Compound  Symmetry  System  experiment  Theory  Remark  Result
SnV$_2$Ti  I4/mcm  -  -  DFT-PBE  -  volume 16.6 Å^3/atom
GaInCu$_2$O$_4$  P$\bar{3}$m1  uniaxial [0001] strain of -2%  -  MACE-MPA-0 (machine-learned potential)  -  volume 12.9 Å^3/atom
HfSSe  -  sheet  -  PW91  -  lowest Γ-point phonon frequency excluding acoustic modes (imaginary reported as negative) 102.1 cm^-1
MoSiC$_2$  P3m1  -  -  DFT-r2SCAN  -  Fermi-surface average of v$_F$ 3.829 10⁵ m/s
CoPtOSe  R3m  (10$\bar{1}$0) plane strained biaxially by -1.2%  -  DFT-PBE  -  c 19.76 Å; crystallographic density D$_x$ 10.28 g/cm³; average nearest-neighbour interatomic distance 2.062 Å; minimum distance from O to its nearest neighbors 1.985 Å; first-shell O bond distance (max.) 2.058 Å; strain perpendicular to the (10$\bar{1}$0) plane 1.545 %
WSTe  R3m  under 1 GPa  -  GW (G₀W₀@PBEsol)  -  calculated minimum direct energy gap 1.743 eV
Sn$_2$MgO$_3$  -  nanosheet, uniaxially strained by +1% along a shortest lattice vector  -  HSE06@PBE  -  EA 2.37 eV
Mn$_2$MgO$_4$  I4$_1$/a  -  Mn2MgO4 (phase not stated): saturation moment per atom 0.029 μB (4.2 K, approximate)  r²SCAN0  not the ground state  net magnetization 1.14 Bohr magnetons per atom
MgKCsSe$_2$  P$\bar{4}$m2  -  -  DFT-r2SCAN  -  modulus of rigidity (Hill average) 8.61 GPa; E$_{Hill}$ 23.26 GPa; single-crystal elastic constant C11 34.73 GPa; single-crystal elastic constant C12 23.91 GPa; single-crystal elastic constant C13 17.37 GPa
MgSrF$_4$  P4/mmm  -  -  DFT-r2SCAN  -  calculated minimum direct energy gap 6.699 eV
VWSe$_4$  P2$_1$/c  ferromagnetic (001) planes stacked antiferromagnetically  -  DFT-PBEsol  -  DOS near E$_F$ (about ±0.4 eV) 0.687 states/eV per atom; largest on-site spin moment 0.710 μB; relative energy vs. FM start 38.06 meV per V atom
NbLiO$_3$  P4mm  -  NbLiO3 (R3c): volume 10.63 Å³/atom (293 K, diffraction)  DFT-PBE  -  volume 12.9 Å^3/atom
LiHgB2C2  P-3m1  -  -  r²SCAN+rVV10  doubtful: it includes the strain energy of another functional's geometry  formation energy from the elements -0.04 eV/atom
kyanite (Al$_2$SiO$_5$)  P$\bar{1}$  -  band gap 9.4 eV (kyanite, 300 K, normal-incidence specular reflectance)  mBJ  -  calculated band gap 7.51 eV
Sn$_2$ZrHfO$_8$  P2  -  -  DFT-PBEsol  -  calculated minimum direct energy gap 3.068 eV
HfS$_2$  -  nanosheet, +1.5% in-plane biaxial strain  -  DFT-PBEsol  -  direction-averaged hole mass m$_h$ (harmonic mean) 0.245 m₀; total energy per atom referenced to zero strain 4.161 meV/atom; mean in-plane stress (σ$_{xx}$ + σ$_{yy}$)/2 (negative in compression) 1.399 N/m
HfTi$_2$Sr$_3$O$_9$  P4/mmm  -  -  MACE-MPA-0 (machine-learned potential)  without LO-TO splitting  top zone-centre optical mode 804 cm^-1
AuCu$_2$Cl$_3$  P$\bar{3}$m1  -  -  DFT-PBEsol  -  volume 17.0 Å^3/atom
SiSe$_2$  Ibam  (100) plane strained biaxially by +0.75%  -  PBE+D3(BJ)  -  first-shell Si bond distance (max.) 2.299 Å; strain perpendicular to the (100) plane -0.414 %
Al$_5$In$_2$As$_7$  I$\bar{4}$m2  (110) plane strained biaxially by -3%  -  DFT-PBEsol  -  unit-cell parameter a 4.101 Å; c 39.30 Å; crystallographic density D$_x$ 4.474 g/cm³; average nearest-neighbour interatomic distance 2.465 Å; minimum distance from As to its nearest neighbors 2.440 Å; first-shell As bond distance (max.) 2.582 Å
InBNP  P3m1  -  -  DFT-PBEsol  without LO-TO splitting  top zone-centre optical mode 928 cm^-1
MnHo$_4$S$_7$  Cm  -  -  DFT-PBE  -  unit-cell parameter a 12.48 Å; b-axis length 3.787 Å; c 11.41 Å; conventional unit-cell parameter β 105.0 deg
BaSrHf2O6  P4/mmm  -1% biaxial strain in the (001) plane  -  PET-OMAD-S (machine-learned potential)  -  volume 13.8 Å^3/atom
PtPdI$_4$  Pc  -  -  DFT-PBEsol  -  bulk modulus B 13 GPa
trirutile Ta$_2$CoO$_6$  -  +1.5% [100] uniaxial strain, lateral dimensions fixed  -  RPBE  -  net magnetization 0.33 Bohr magnetons per atom
Sb$_3$GaSe$_4$Te$_2$  -  nanosheet, -0.5% in-plane biaxial strain  -  HSE06@PBE  doubtful: the k-points may have missed a band edge, or a crossing of bands  IP 5.41 eV
ZnNiLa$_2$S$_6$  R$\bar{3}$  -  -  DFT-PBE  -  Fermi-level density of states 0.408 states/eV per atom
HfO$_2$  I4/m  -  HfO2 (P21/c): volume 11.53 Å³/atom (diffraction)  WC  -  volume 13.9 Å^3/atom
AlGa$_4$InN$_6$  P3m1  uniaxial [0001] strain of -1%  -  PBE0@PBE  -  calculated band gap 2.96 eV
CdMoTa$_2$  Fm$\bar{3}$m  -  -  PET-OMAD-S (machine-learned potential)  -  volume 17.3 Å^3/atom
EuH2  P42/mnm  -  -  DFT-r2SCAN  doubtful: it includes the strain energy of another functional's geometry  formation energy from the elements -0.48 eV/atom
Cu6Ir3Pt  P-6m2  at 4 GPa  -  SevenNet-0 (machine-learned potential)  -  volume 13.2 Å^3/atom